[DFT (r2SCAN)] hexagonal niobium phosphide NbP (space group P-6m2, hexagonal), (10-10) plane strained biaxially by -1.5% (remark: without LO-TO splitting): highest-frequency Γ mode without LO–TO splitting = 380 cm^-1 [experiment: unstrained NbP (I41md): highest zone-centre phonon = 391 cm⁻¹ (single crystal, Raman at room temperature)]
[MACE-MPA-0 (machine-learned potential)] cubic strontium calcium tin oxide SrCaSn2O6 (space group Fm-3m, cubic) (remark: without LO-TO splitting): highest-frequency Γ mode without LO–TO splitting = 799 cm^-1
[PET-OMAD-S (machine-learned potential)] cubic AuAgIn intermetallic (space group F-43m, cubic) (remark: without LO-TO splitting): highest-frequency Γ mode without LO–TO splitting = 135 cm^-1
[CHGNet 0.3.0+D3(BJ) (machine-learned potential)] sphalerite-type CdTe (remark: without LO-TO splitting): highest-frequency Γ mode without LO–TO splitting = 115 cm^-1 [experiment: highest zone-centre phonon = 141 cm⁻¹ (Raman scattering)]
[optB88-vdW] rock-salt GaN (remark: without LO-TO splitting): highest-frequency Γ mode without LO–TO splitting = 218 cm^-1 [experiment: GaN (F-43m): highest zone-centre phonon = 552 cm⁻¹]
[DFT-PBEsol] chalcopyrite MgSiP2 (remark: without LO-TO splitting): highest-frequency Γ mode without LO–TO splitting = 480 cm^-1
[DFT-PBEsol] cubic TaRu intermetallic (space group Pm-3m, cubic), fixed ZrRu cell (remark: without LO-TO splitting): highest-frequency Γ mode without LO–TO splitting = 98 cm^-1
[MACE-MPA-0+D3(BJ) (machine-learned potential)] trigonal MoSSe (space group P-3m1, trigonal), (0001) plane strained biaxially by -4.5% (remark: without LO-TO splitting): highest-frequency Γ mode without LO–TO splitting = 446 cm^-1 [experiment: MoSSe (P3m1): highest zone-centre phonon = 442 cm⁻¹ (film, 1 layer, 10 K, Raman)]
[PET-OMAD-S (machine-learned potential)] orthorhombic Ta2SiGe (space group Pmm2, orthorhombic), ε_[010] = +1%, uniaxial (remark: without LO-TO splitting): highest-frequency Γ mode without LO–TO splitting = 377 cm^-1
[DFT-PBEsol] ScInN2 (space group R-3m), +3.6% biaxial strain in the (0001) plane, other dimensions held (remark: without LO-TO splitting): highest-frequency Γ mode without LO–TO splitting = 525 cm^-1
[DFT (r2SCAN)] rock-salt SrO (space group Fm-3m) (remark: without LO-TO splitting): highest-frequency Γ mode without LO–TO splitting = 217 cm^-1 [experiment: highest zone-centre phonon = 224 cm⁻¹]
[DFT-PBEsol] tetragonal MgScSe2I (space group I-4m2, tetragonal), shear strain of +0.75% between the [001] and [100] directions (remark: without LO-TO splitting): highest-frequency Γ mode without LO–TO splitting = 295 cm^-1
[DFT-PBE] omeiite (OsAs2) (space group Pnnm, orthorhombic) (remark: without LO-TO splitting): highest-frequency Γ mode without LO–TO splitting = 312 cm^-1
[MACE-MPA-0 (machine-learned potential)] orthorhombic barium strontium hafnium oxide BaSrHf2O6 (space group Amm2, orthorhombic) (remark: without LO-TO splitting): highest-frequency Γ mode without LO–TO splitting = 705 cm^-1
[GFN1-xTB (tight binding)] TiO2(B) (space group C2/m, monoclinic) (remark: without LO-TO splitting): highest-frequency Γ mode without LO–TO splitting = 740 cm^-1 [experiment: TiO2 (C2/m): highest zone-centre phonon = 857 cm⁻¹ (nanostructure, Raman spectroscopy)]
[MACE-MPA-0 (machine-learned potential)] rhombohedral bismuth ruthenium scandium oxide Bi2RuScO6 (space group R3, rhombohedral) (remark: without LO-TO splitting): highest-frequency Γ mode without LO–TO splitting = 574 cm^-1
[PET-OMat-S (machine-learned potential)] rhombohedral InNbCS (space group R3m, rhombohedral) (remark: without LO-TO splitting): highest-frequency Γ mode without LO–TO splitting = 447 cm^-1
[CHGNet 0.3.0 (machine-learned potential)] RuWO5 (space group Amm2) (remark: without LO-TO splitting): highest-frequency Γ mode without LO–TO splitting = 737 cm^-1
[PET-OMat-S (machine-learned potential)] trigonal potassium platinum carbide K2PtC2 (space group P-3m1, trigonal) (remark: without LO-TO splitting): highest-frequency Γ mode without LO–TO splitting = 1826 cm^-1 [experiment: highest zone-centre phonon = 1840 cm⁻¹ (powder, Raman)]
[SevenNet-l3i5 (machine-learned potential)] trigonal gallium aluminum arsenide Ga2AlAs3 (space group P3m1, trigonal), fixed In2AlAs3 cell (remark: without LO-TO splitting): highest-frequency Γ mode without LO–TO splitting = 283 cm^-1
[SevenNet-l3i5 (machine-learned potential)] rhombohedral strontium titanium zirconium oxide SrTi2ZrO6 (space group R32, rhombohedral) (remark: without LO-TO splitting): highest-frequency Γ mode without LO–TO splitting = 547 cm^-1
[PET-MAD-S 1.6 (machine-learned potential)] hexagonal palladium indium germanide Pd4InGe (space group P-6m2, hexagonal) (remark: without LO-TO splitting): highest-frequency Γ mode without LO–TO splitting = 231 cm^-1
[PET-OMat-S (machine-learned potential)] rhombohedral Mg4CePtAg2 intermetallic (space group R-3m, rhombohedral) (remark: without LO-TO splitting): highest-frequency Γ mode without LO–TO splitting = 243 cm^-1
[SevenNet-0 (machine-learned potential)] AuInAl (space group F-43m) (remark: without LO-TO splitting): highest-frequency Γ mode without LO–TO splitting = 159 cm^-1